DFT results

[r²SCAN] MgCN2 [R-3m], Zr substituting for Mg, 1 in 16: net spin magnetic moment per cell = 1.999 Bohr magnetons, largest atomic spin magnetic moment = 1.054 Bohr magnetons
[r²SCAN] MnCaCl4, Al_Mn center in a sheet, 1/6 substitution: net spin magnetic moment per cell = 24 Bohr magnetons, largest atomic spin magnetic moment = 4.544 Bohr magnetons
[HSE] rhombohedral TiZr4Hf3N8 [No. 166], S_N center (next to 3 Hf and 3 Zr), 1/16 substitution: DOS within ~0.4 eV of E_F = 0.289 states/eV per atom
[r²SCAN] rock-salt calcium selenide [No. 225]: mean atomic volume = 26.3 Å³/atom
[HSE] triclinic In2GeS5 [No. 1]: length of lattice vector a = 6.258 angstrom, lattice parameter b = 6.447 angstrom, cell parameter along the c axis = 6.541 angstrom, crystallographic density D_x = 3.325 g/cm^3, avg. NN distance r_NN = 2.276 angstrom, mean bond length at the Ge site for 4-fold coordination = 2.232 angstrom
[EV93] Ni2PtF8, (001) film, about 8 Å thick (on the ordered crystal's own axes), with H for the outermost F: magnetization M = 0.36 Bohr magnetons per atom
[HSE] orthorhombic Sn2Si2CGe3 [No. 35], neutral V_Si center (next to 1 C), 32-atom simulation cell, with respect to the elemental phases (remark: doubtful: it includes the strain energy of another functional's geometry): defect formation energy = 3.37 eV
[r²SCAN] monoclinic RuSbAs [No. 14], (010) surface plane, 16.1 Å thick film: CBM depth below vacuum = 4.82 eV
[DFT-LDA] tetragonal AgZrHf [No. 107], (100) surface plane, 4.8 Å thick film: work function Φ = 3.92 eV
[GGA-PBEsol] monoclinic Ga4Ca5SrP8 [No. 5]: E_f = -0.88 eV per atom
[MS0] In3GaP3As [P3m1], neutral P vacancy (next to 4 In), 32-atom cell, from the pure elements (remark: doubtful: it includes the strain energy of another functional's geometry): defect formation energy = 2.51 eV
[HSE12] cubic FeIn15P16 [No. 217]: calculated largest eigenvalue gap in the neighborhood of the Fermi level = 1.591 eV, calculated highest occupied to lowest unoccupied eigenvalue gap = 1.591 eV, largest atomic spin magnetic moment = 3.924 Bohr magnetons
[r²SCAN] tetragonal Ni2TiSi2 [No. 129]: E_f = -0.65 eV per atom
[HSE] Ruddlesden-Popper strontium orthotitanate, Ru_Ti center, 1/5 substitution (remark: doubtful): calculated largest eigenvalue gap in the neighborhood of the Fermi level = 2.006 eV [expt.: undoped Sr2TiO4 (Ruddlesden-Popper n=1 layered perovskite, tetragonal, I4/mmm): band gap 3.33 eV (powder, UV-Vis diffuse reflectance)]
[PET-OMAD-S (machine-learned potential)] tetragonal IrV, Zn_V center, 1/16 substitution: ΔE_sub = 0.67 eV
[optPBE-vdW] hexagonal HfMg14Ca [No. 187], Li_Mg center (next to 2 Ca and 10 Mg), 1/28 substitution: DOS within ~0.4 eV of E_F = 0.561 states/eV per atom